Computed values

hybrid DFT (HSE06) gives GaAl2P2As (P3m1) a theoretical Eg (direct) of 2.531 eV.
DFT-PBEsol gives K2Pt3Se4 (Fmmm) a theoretical Eg (direct) of 0.903 eV.
AM05 predicts that monoclinic In3PS3 (Cm, #8) (constrained to the In3AsS3 lattice) has a theoretical Eg (direct) of 0.464 eV.
hybrid DFT (HSE06) predicts that zinc-blende ZnS (F-43m, #216) (+3% uniaxial strain parallel to [110]) has a theoretical Eg (direct) of 3.254 eV. As measured, ZnS (sphalerite, F-43m) has a band gap of 3.8 eV (p-type).
hybrid DFT (HSE06) predicts that KAuSe2 (P4/mbm) (-3% biaxial strain in the (100) plane) has a theoretical Eg (direct) of 2.036 eV, a strain energy of 10.48 meV atom⁻¹ and an average in-plane stress (tensile positive) of -2.010 GPa.
GW (G0W0@HSE06) gives MgTe (F-43m) a theoretical Eg (direct) of 4.096 eV. In the lab, it shows a band gap of 3.4 eV (zincblende, direct, low temperature).
DFT-PBEsol gives SnB2TiO6 (R-3) (-1.6% biaxial strain in the (11-20) plane) a theoretical Eg (direct) of 1.877 eV.
DD-RSH-CAM gives tetragonal AuGaS2 (P42/m, #84) (constrained to the AuAlS2 lattice) a theoretical Eg (direct) of 4.993 eV.
SCAN0 gives trigonal CdZnSSe (P3m1, #156) a theoretical Eg (direct) of 3.115 eV. In the lab, Cd0.5Zn0.5S0.5Se0.5 (wurtzite, P63mc) shows a band gap of 2.45 eV (film, 300 K, optical transmission).
TPSSh gives LN-type ZnTiO3 (-4.5% uniaxial strain parallel to [0001]) a theoretical Eg (direct) of 4.019 eV. In experiments on unstrained ZnTiO3 (R-3), the band gap is 3.1 eV.
GW (G0W0@r2SCAN) gives monoclinic MgCd2ZnSe4 (Pm, #6) (external pressure of 0.5 GPa) a theoretical Eg (direct) of 2.342 eV.
hybrid DFT (HSE06) predicts that tetragonal RbN3 (P4/mmm, #123) (constrained to the CsN3 lattice) has a theoretical Eg (direct) of 4.884 eV.
DFT-PBEsol gives In5Al2Sb7 (I-4m2) (remark: doubtful: the gap is so narrow that the bands may be crossed or inverted) a theoretical Eg (direct) of 0.099 eV.
DFT (LDA) predicts that rhombohedral InGa2BP4 (R3m, #160) ((0001)-plane biaxial strain: +1%, cell clamped out of plane) (remark: doubtful: the gap is so narrow that the bands may be crossed or inverted) has a theoretical Eg (direct) of 0.112 eV.
hybrid DFT (HSE06) gives orthorhombic BaSr2CaTe4 (Cmmm, #65) a theoretical Eg (direct) of 2.354 eV.
GW (G0W0@HSE06) predicts that tetragonal SbTaO4 (I41/a, #88) has a theoretical Eg (direct) of 3.952 eV. In the lab, SbTaO4 (Pna21) shows a band gap of 3.7 eV (powder, diffuse reflectance).
GW (G0W0@HSE06) gives BaLaCl5 (C2/c) a theoretical Eg (direct) of 6.948 eV.
HISS predicts that tetragonal Fr5CuO2Te (P4/mmm, #123) has a theoretical Eg (direct) of 1.939 eV.
DD-r2SCANH gives monoclinic AgSbO2 (C2/c, #15) (constrained to the NaSbO2 lattice) a theoretical Eg (direct) of 2.539 eV.
DD-r2SCANH gives tetragonal RbKCdTe2 (I-4m2, #119) a theoretical Eg (direct) of 1.673 eV.
DD-PBE0+SOC gives monoclinic LiTaF6 (C2/m, #12) a theoretical Eg (direct) of 12.06 eV.
hybrid DFT (HSE06) predicts that trigonal Ga3Al2BAs6 (P3m1, #156) (biaxially strained by -0.8% in the (0001) plane) has a theoretical Eg (direct) of 0.741 eV, a strain energy of 1.536 meV atom⁻¹ and an average in-plane stress (tensile positive) of -1.456 GPa.
PBE0 predicts that tetragonal AgGa2AsSe2 (I-4m2, #119) has a theoretical Eg (direct) of 1.516 eV.
HISS predicts that tetragonal Cu2InGaS4 (I-4, #82) (shear strain of +5.4% between the [001] and [110] directions) has a theoretical Eg (direct) of 2.288 eV, a strain energy of 8.666 meV atom⁻¹ and a shear component of the stress tensor of 2.574 GPa.